Th2Se5 (No. 60)
functional: r²SCAN+D4
unit-cell parameter a: 7.999 Å
lattice parameter b: 10.686 Å
c: 8.010 Å
experiment: a = 7.922, b = 10.716, c = 7.938 Å (diffraction, on the paper's own axes)

W18O49 (No. 10)
functional: r²SCAN+rVV10
formation energy from the elements: -2.32 eV per atom
experiment: formation enthalpy -13800 kJ/mol (monoclinic)

Li2In2SiSe6 (Cc)
functional: MS2
unit-cell parameter a: 12.710 Å
lattice parameter b: 7.424 Å
c: 12.636 Å
unit cell parameter beta: 109.68 °
experiment: a = 12.621, b = 7.379, c = 12.58 Å (single crystal, 296 K, single-crystal diffraction, on the paper's own axes)

monoclinic HfO2 (P21/c)
functional: vdW-DF3-opt2
formation energy from the elements: -3.73 eV per atom
experiment: formation enthalpy -1117 kJ/mol, or -3.859 eV/atom (298 K)

melilite-type Sr2MgSi2O7
functional: DFT-HSE06
calculated band-gap energy: 6.31 eV
experiment: optical gap 7.29 eV (powder, 10 K, host exciton peak in synchrotron VUV excitation spectrum)

A-type Ce2O3
functional: DFT-r2SCAN
unit-cell parameter a: 3.870 Å
c: 6.067 Å
experiment: a = 3.891, c = 6.059 Å (hexagonal)

triclinic CuWO4
functional: vdW-DF3-opt2
V/N: 11.2 Å³ per atom
experiment: volume 11.10 Å³/atom (diffraction)

tetragonal LaOCl (No. 129)
functional: rev-vdW-DF2
unit-cell parameter a: 4.098 Å
c: 6.902 Å
experiment: a = 4.117, c = 6.881 Å

calcium ferrite-type SrIn2O4
functional: revPBE
formation energy from the elements: -1.78 eV per atom

wurtzite CuH
functional: LAK
modulus of elasticity in shear (isotropic): 32.1 GPa
E_iso: 86.7 GPa
Poisson's ratio (polycrystalline average): 0.352
elastic constant C11: 130 GPa
elastic constant C12: 72.9 GPa
elastic constant C13: 79.4 GPa

paramelaconite (Cu4O3), geometry optimized with r2SCAN
functional: LAK
calculated direct band gap: 0.95 eV
experiment: Cu4O3 (paramelaconite, I41/amd): smallest direct gap 1.37 eV (film, 300 K, UV-Vis-NIR transmission and reflectance)

CaF2 (No. 225)
functional: vdW-DF2
unit-cell parameter a: 5.543 Å
experiment: a = 5.45 Å